First-principles data

When WCoMo2 (C2/m) is calculated with PBEsol, the mass per unit volume is 12.62 g/cm3, the avg. NN distance rNN is 2.557 Å, the unit-cell edge length a is 5.335 Å, the lattice parameter b is 8.403 Å, the lattice constant c is 5.353 Å and the ∠(a, c) of the conventional cell is 107.7 degrees.
We ran PBE on CdSnSi2O7 (C2) and found that its mass per unit volume is 4.865 g/cm3, its avg. NN distance rNN is 1.733 Å, its unit-cell edge length a is 6.856 Å, its lattice parameter b is 8.640 Å, its lattice constant c is 4.714 Å and its ∠(a, c) of the conventional cell is 102.6 degrees.
When Na4AgAu3Te2Se2 (Fmm2) is calculated with PBEsol, the mass per unit volume is 7.303 g/cm3, the avg. NN distance rNN is 2.881 Å, the unit-cell edge length a is 8.674 Å, the lattice parameter b is 8.681 Å, the lattice constant c is 14.54 Å and the mean bond length at the Ag site for 12-fold coordination is 3.042 Å.
When In2BiGaO6 (R3) is calculated with PBE, the mass per unit volume is 7.645 g/cm3, the avg. NN distance rNN is 2.106 Å, the unit-cell edge length a is 5.579 Å, the lattice constant c is 14.61 Å, the mean bond length at the In site for 6-fold coordination is 2.227 Å and the mean bond length at the Bi site for 6-fold coordination is 2.391 Å.
We ran rev-vdW-DF2 on WMoSeTe3 (Imm2) and found that its mass per unit volume is 8.470 g/cm3, its avg. NN distance rNN is 2.670 Å, its unit-cell edge length a is 3.478 Å, its lattice parameter b is 27.78 Å, its lattice constant c is 6.019 Å and its mean bond length at the Se site for 3-fold coordination is 2.563 Å.
We ran r2SCAN on MgZnO2 (P4/mmm) and found that its mass per unit volume is 5.305 g/cm3, its avg. NN distance rNN is 2.117 Å, its mean bond length at the Zn site for 6-fold coordination is 2.120 Å and its mean bond length at the Mg site for 6-fold coordination is 2.120 Å.
We ran PBEsol on K3Au3Sb2 (R-3m) and found that its mass per unit volume is 6.705 g/cm3, its avg. NN distance rNN is 3.020 Å, its unit-cell edge length a is 6.158 Å, its lattice constant c is 21.53 Å and its mean bond length at the K site for 14-fold coordination is 3.740 Å. Measurements on it find a = 6.198, c = 21.52 Å (diffraction).
When spinel cadmium aluminum oxide is calculated with PBEsol, the mass per unit volume is 5.170 g/cm3, the avg. NN distance rNN is 1.970 Å, the unit-cell edge length a is 8.396 Å and the mean bond length at the Cd site for 4-fold coordination is 2.104 Å.